First-principles data

## Al2RhBa [R-3m]
r2SCAN results
density: 4.947 g/cm³
mean distance to the nearest neighbour: 2.781 Å
lattice constant a: 4.319 Å
lattice constant c: 18.34 Å
mean distance from the Rh site to its 6 nearest neighbours: 2.536 Å

## IrLiTe2 [P-3m1]
r2SCAN results
density: 8.563 g/cm³
mean distance to the nearest neighbour: 2.757 Å
lattice constant a: 4.105 Å
lattice constant c: 6.037 Å
mean distance from the Te site to its 6 nearest neighbours: 2.816 Å

## Mg2RhIn3 [R-3m]
r2SCAN results
density: 6.523 g/cm³
mean distance to the nearest neighbour: 2.870 Å
lattice constant a: 5.822 Å
lattice constant c: 12.90 Å
mean distance from In to its 12 nearest neighbours: 3.063 Å

## InTeS [Cmcm], at p = 3 GPa
PBEsol results
density: 6.294 g/cm³
change in volume: -5.866 %

## InSnNi2 [P4/mmm]
r2SCAN results
density: 9.522 g/cm³
mean distance to the nearest neighbour: 2.709 Å
lattice constant a: 4.419 Å
lattice constant c: 3.133 Å
mean distance from the Sn site to its 12 nearest neighbours: 2.848 Å

## VLaO4 [I4_1/a]
PBEsol results
density: 5.329 g/cm³
mean distance to the nearest neighbour: 1.848 Å
lattice constant a: 5.167 Å
lattice constant c: 11.85 Å
mean distance from the V site to its 4 nearest neighbours: 1.719 Å

## In2CaSiGe [C2/m]
PBEsol results
density: 5.122 g/cm³
mean distance to the nearest neighbour: 2.743 Å
lattice constant a: 16.20 Å
lattice constant b: 4.414 Å
lattice constant c: 7.608 Å
β of the conventional cell: 118.0 °

## GaNi6Hf [P4/mmm]
r2SCAN results
density: 10.55 g/cm³
mean distance to the nearest neighbour: 2.504 Å
lattice constant a: 3.657 Å
lattice constant c: 7.063 Å
mean distance from the Ga site to its 12 nearest neighbours: 2.513 Å

## AlInO3 [P2_1/m]
HSE06 results
density: 5.066 g/cm³
mean distance to the nearest neighbour: 1.866 Å
lattice constant a: 5.233 Å
lattice constant b: 3.290 Å
lattice constant c: 7.561 Å
β of the conventional cell: 107.1 °

## AlBr2 [C2/m]
HSE06+D3 results
density: 2.968 g/cm³
mean distance to the nearest neighbour: 2.332 Å
lattice constant a: 10.02 Å
lattice constant b: 8.142 Å
lattice constant c: 5.244 Å
β of the conventional cell: 102.3 °

## BeCu2SiS3Se [Cm]
r2SCAN results
density: 4.068 g/cm³
mean distance to the nearest neighbour: 2.194 Å
lattice constant a: 7.227 Å
lattice constant b: 7.133 Å
lattice constant c: 6.473 Å
β of the conventional cell: 123.9 °

## CsC [Immm]
HSE06 results
density: 3.377 g/cm³
mean distance to the nearest neighbour: 2.299 Å
lattice constant a: 5.325 Å
lattice constant b: 6.561 Å
lattice constant c: 8.159 Å
mean distance from the Cs site to its 6 nearest neighbours: 3.392 Å

## W2TiO8 [C2/m]
rVV10 results
remark: doubtful
density: 5.864 g/cm³
lattice constant c: 5.628 Å

## β-HfNBr [R-3m]
r2SCAN+D3(BJ) results
density: 8.224 g/cm³
mean distance to the nearest neighbour: 2.372 Å
lattice constant a: 3.604 Å
mean distance from the Hf site to its 4 nearest neighbours: 2.131 Å
expt.: a = 3.61, c = 29.294 Å (single crystal, single-crystal X-ray diffraction)

## B2AsP [R3m], m/n superlattice, m = 2, n = 2
r2SCAN results
density: 4.179 g/cm³
mean distance to the nearest neighbour: 1.992 Å
lattice constant a: 3.297 Å
lattice constant c: 32.30 Å
mean distance from P to its 4 nearest neighbours: 1.995 Å
mean distance from As to its 4 nearest neighbours: 2.043 Å

## TiSe3 [Cmcm]
rVV10 results
density: 5.220 g/cm³
mean distance to the nearest neighbour: 2.511 Å
lattice constant a: 5.401 Å
lattice constant b: 18.70 Å
lattice constant c: 3.588 Å
mean distance from the Se site to its first shell of neighbours: 2.634 Å

## Bi2Sr2Ba [P-3m1]
PBEsol results
density: 5.905 g/cm³
mean distance to the nearest neighbour: 3.437 Å
lattice constant a: 5.712 Å
lattice constant c: 7.270 Å
mean distance from the Bi site to its 8 nearest neighbours: 3.547 Å

## TeAsI [P63mc]
HSE06+D3 results
density: 5.768 g/cm³
mean distance to the nearest neighbour: 2.857 Å
lattice constant a: 4.014 Å
lattice constant c: 13.59 Å
mean distance from the I site to its 3 nearest neighbours: 3.017 Å

## Zn4HgS4Te [R3m]
r2SCAN results
density: 5.297 g/cm³
mean distance to the nearest neighbour: 2.383 Å
lattice constant a: 3.979 Å
lattice constant c: 49.23 Å
mean distance from the Hg site to its 4 nearest neighbours: 2.533 Å

## GaCdMg2Ba [I4mm]
r2SCAN results
density: 4.434 g/cm³
mean distance to the nearest neighbour: 2.947 Å
lattice constant a: 4.808 Å
lattice constant c: 11.93 Å
mean distance from the Cd site to its 5 nearest neighbours: 2.942 Å

## Ga4Ca2SO7 [R3m]
r2SCAN results
density: 4.806 g/cm³
mean distance to the nearest neighbour: 2.047 Å
lattice constant a: 6.289 Å
lattice constant c: 15.22 Å
mean distance from the Ga site to its first shell of neighbours: 2.049 Å

## VGdO4 [I4_1/a]
PBEsol results
density: 6.290 g/cm³
mean distance to the nearest neighbour: 1.831 Å
lattice constant a: 5.045 Å
lattice constant c: 11.29 Å
mean distance from the Gd site to its 8 nearest neighbours: 2.385 Å
expt.: VGdO4 (zircon, I41/amd): density 5.48 g/cm³ (single crystal)

## PbHgF6 [R-3]
r2SCAN results
density: 6.773 g/cm³
mean distance to the nearest neighbour: 2.107 Å

## BiNaSe2 [R-3m]
PBEsol results
density: 6.136 g/cm³
mean distance to the nearest neighbour: 2.957 Å
lattice constant a: 4.167 Å
mean distance from the Bi site to its 6 nearest neighbours: 2.936 Å
expt.: BiNaSe2 (NaCl type, disordered cations, Fm-3m): density 6.4 g/cm³ (powder, pycnometer)

## Ag3NbS4 [P-43m]
r2SCAN results
density: 4.077 g/cm³
mean distance to the nearest neighbour: 2.414 Å
lattice constant a: 6.054 Å
mean distance from the Ag site to its 4 nearest neighbours: 2.541 Å

## TiGeO4 [I-4m2]
r2SCAN results
density: 4.628 g/cm³
mean distance to the nearest neighbour: 1.897 Å
mean distance from Ti to its 6 nearest neighbours: 1.954 Å
mean distance from Ge to its 6 nearest neighbours: 1.894 Å

## CuPtTiMg [F-43m]
r2SCAN results
density: 9.151 g/cm³
mean distance to the nearest neighbour: 2.691 Å
lattice constant a: 6.215 Å
mean distance from the Cu site to its 8 nearest neighbours: 2.691 Å

## chalcopyrite AlAgSe2 [I-42d]
r2SCAN results
density: 4.947 g/cm³
mean distance to the nearest neighbour: 2.462 Å
lattice constant a: 5.997 Å
lattice constant c: 10.93 Å
shortest distance from Ag to another atom: 2.662 Å
expt.: density 5.07 g/cm³ (chalcopyrite, X-ray), a = 5.968 Å

## Mg2YSbO6 [R3]
r2SCAN results
density: 5.050 g/cm³
mean distance to the nearest neighbour: 2.027 Å
lattice constant a: 5.313 Å
lattice constant c: 14.34 Å
mean distance from the Mg site to its 3 nearest neighbours: 2.043 Å

## Zr2HfGeO8 [I-42m]
r2SCAN results
density: 7.112 g/cm³
mean distance to the nearest neighbour: 1.943 Å
lattice constant a: 5.006 Å
lattice constant c: 10.46 Å
mean distance from Zr to its 4 nearest neighbours: 2.045 Å
mean distance from Hf to its 4 nearest neighbours: 2.166 Å

## CuGeNO [Pmmn]
r2SCAN results
density: 6.695 g/cm³
mean distance to the nearest neighbour: 1.962 Å
lattice constant a: 2.946 Å
lattice constant b: 3.797 Å
lattice constant c: 7.369 Å
mean distance from the Cu site to its 6 nearest neighbours: 2.500 Å

## Ag2LuLaO2 [Imma]
r2SCAN results
density: 7.991 g/cm³
mean distance to the nearest neighbour: 2.427 Å
lattice constant a: 5.495 Å
lattice constant b: 5.583 Å
lattice constant c: 15.22 Å
mean distance from La to its 4 nearest neighbours: 2.371 Å